crystal & space group & system & experiment & method & remark & result \\
\hline
PbSn2Ge3Se6 & - & 2D sheet & - & DFT (PBEsol) & - & mixing enthalpy ΔH_mix with respect to SnGeSe2 and PbGeSe2 in the same 2D structure -0.090 meV/atom \\
SnSSe & - & As replacing Se in a sheet, 14.3% As & - & PW91 & doubtful: the moment doesn't fit the electron count, so bands are partly filled on this k-mesh & M_tot per cell 0.774 μB; maximum atom-resolved spin moment 0.233 μB \\
HfTiO4 & P-421m & (100) surface, 7.1 Å film & - & SevenNet-l3i5 (machine-learned potential) & - & surface formation energy 1.0 J/m^2 \\
Pb2SnSeTe2 (11-20) surface & P-3m1 & 4.4 Å film & - & DFT (PBEsol) & - & surface formation energy 0.3 J/m^2 \\
zirconium rhenium silicide ZrReSi & P31m & neutral Re vacancy, 27-atom cell & - & DFT (r2SCAN) & - & electronic density of states near the Fermi level (within about 0.4 eV) 0.349 states/eV per atom \\
BiSb3Se3Te3 & Cm & sheet, 1 layer & - & PBE+D3(BJ) & - & average nearest-neighbour interatomic distance 2.914 Å; thickness between the outermost atoms 7.196 Å; lattice parameter a 4.154 Å; b 7.197 Å \\
2H-GaSb (11-20) surface & - & 10.8 Å film & GaSb (P63mc): band gap = 0.84 eV (nanostructure, monochromated valence EELS onset) & DFT (PBE) & - & calculated energy band gap 0.9 eV \\
Sn2Ti2S7Se & Cm & 2D sheet, 1 layer & - & DFT (LDA) & - & calculated energy band gap 0.0 eV \\
hafnium vanadium sulfide HfVS4 & C2/m & 2D sheet, 1 layer & - & DFT (r2SCAN) & doubtful: the k-mesh, or the interpolation on it, may be too coarse & electronic density of states near the Fermi level (within about 0.2 eV) 0.283 states/eV per atom \\
CoAg intermetallic & - & (11-20)-oriented film, about 8 Å thick ({110} on the underlying cubic axes), with Pd for the outermost Ag & - & DFT (PBE) & - & calculated energy band gap 0.0 eV \\
indium telluride InTe & P6_3/mmc & 2D sheet, 2 layers & InTe (P63/mmc): band gap = 2.1 eV (film, 1 layer, scanning tunnelling spectroscopy) & LDA (VWN) & - & calculated minimum direct band gap 0.959 eV \\
strontium zirconium oxide SrZrO3 & Pnma & (001) surface, 5.8 Å film & - & HSE06@PBE & - & calculated minimum direct band gap 4.856 eV \\